Calculated properties

| formula | symmetry | system | functional | remark | result | experiment |
|---|---|---|---|---|---|---|
| CuMg₂Ti | I4/mmm | - | HSE06 | - | mean atomic volume 17.6 Å³/atom | - |
| HIrSSe | R3m | - | HSE06 | - | computed bandgap 2.53 eV | - |
| AuB₄ | R3̄m | - | MACE-MPA-0 (machine-learned potential) | doubtful: the cell is unstable against strain in DFT | stiffness matrix element C44 24.89 GPa; isotropic Poisson ratio (VRH) 0.375; polycrystalline longitudinal sound velocity 5.653 km s⁻¹; S-wave velocity of the polycrystalline material 2.525 km s⁻¹; Debye temperature from elastic constants 410.0 K | - |
| HfNiSi₃Zr | Amm2 | - | r2SCAN | without LO-TO splitting | highest phonon wavenumber at q = 0 (without LO–TO splitting) 378 cm-1 | - |
| ordered K₀.₅Rb₀.₅TlO | Cm | (010)-plane biaxial strain: -1.6% | r²SCAN+D3(BJ) | - | energy relative to the unstrained structure 2.124 meV atom⁻¹; average in-plane stress (tensile positive) -0.906 GPa | - |
| ZrTaNbRu3 | P4mm | - | PBEsol | - | mean atomic volume 16.0 Å³/atom | - |
| H6O2ICl | R3m | - | rVV10 | - | bulk modulus K 13 GPa | - |
| SbSc₃Se₂ | Immm | at a pressure of 0.5 GPa | LDA | without LO-TO splitting | highest phonon wavenumber at q = 0 (without LO–TO splitting) 292 cm-1 | - |
| Au₂O₆ScY | P2/m | - | r2SCAN | - | density 7.563 g/cm^3; average nearest-neighbor distance 2.029 angstrom; unit cell dimension a 6.478 angstrom; b 3.257 angstrom; c-axis length 6.643 angstrom; conventional unit-cell parameter β 102.3 ° | - |
| Pb₃S₂Se | C2/c | (001)-plane biaxial strain: -0.8% | LDA | - | energy relative to the unstrained structure 0.625 meV atom⁻¹; average in-plane stress (tensile positive) -0.515 GPa | - |
| cubic Laves phase Cr₂Ta | - | (111)-plane biaxial strain: +0.75% | PBEsol+DMFT | - | largest screened d-shell local moment in the paramagnetic phase 0.207 μ_B; largest instantaneous d-shell magnetic moment 1.981 μ_B; m*/m_band 1.224 | - |
| wurtzite CdTe | P63mc | -0.75% biaxial strain in the (11-20) plane | r2SCAN | - | computed bandgap 1.21 eV | CdTe (P63mc): band gap = 1.47 eV (film, UV-Vis absorption) |
| InGaAlN3 | P3m1 | -3% biaxial strain in the (11-20) plane, other dimensions held | SCAN+rVV10 | - | computed lowest direct bandgap 1.325 eV | - |
| Y2ZnGeN4 | I-4 | - | r2SCAN | - | harmonic average of the effective mass of holes over crystal directions 2.094 m₀ | - |
| LiO₈ | F222 | - | vdW-DF-cx | - | mean atomic volume 10.0 Å³/atom | - |
| ordered K₀.₅Na₁.₅PtH₂ | P4̄m2 | - | WC | - | mean atomic volume 18.3 Å³/atom | - |
| CaTi2Pt2 | I4/mmm | - | PBEsol | - | formation enthalpy -0.78 eV per atom | - |
| Al₂GaLu₂N₅ | R3̄m | - | HSE06 | - | stiffness matrix element C13 93.19 GPa; stiffness matrix element C33 489.5 GPa; stiffness matrix element C44 110.9 GPa; isotropic Poisson ratio (VRH) 0.278; polycrystalline longitudinal sound velocity 6.623 km s⁻¹; S-wave velocity of the polycrystalline material 3.671 km s⁻¹ | - |
| AuMnSb | P4/nmm | - | AM05 | not the ground state | density of states within about 0.2 eV of the Fermi energy 0.675 states/eV per atom; DOS spin polarization near E_F -1.34 %; maximum atom-resolved spin moment 3.119 μ_B | AuMnSb (F-43m): ordered moment = 4.2 μB (for Mn) |
| CPbSi₄ | Imm2 | uniaxial strain ∥ [010]: -3.6% | PET-OMat-S (machine-learned potential) | without LO-TO splitting | highest phonon wavenumber at q = 0 (without LO–TO splitting) 553 cm-1 | - |
| ordered Sc₀.₂₅Ga₀.₅Al₀.₂₅N | Amm2 | uniaxial strain ∥ [100]: +0.75% | HSE06 | - | computed lowest direct bandgap 3.889 eV | - |
| GaLaNi₂ | R3̄m | - | HSE06 | - | stiffness matrix element C13 56.45 GPa; stiffness matrix element C33 125.8 GPa; stiffness matrix element C44 21.04 GPa; isotropic Poisson ratio (VRH) 0.335; polycrystalline longitudinal sound velocity 4.261 km s⁻¹; S-wave velocity of the polycrystalline material 2.121 km s⁻¹ | - |
| La3Al2 | Immm | on the lattice of La3In2 | PET-OMat-S (machine-learned potential) | without LO-TO splitting | highest phonon wavenumber at q = 0 (without LO–TO splitting) 237 cm-1 | - |
| CN₄Nb₄V | P6̄m2 | - | rSCAN | - | mean atomic volume 10.7 Å³/atom | - |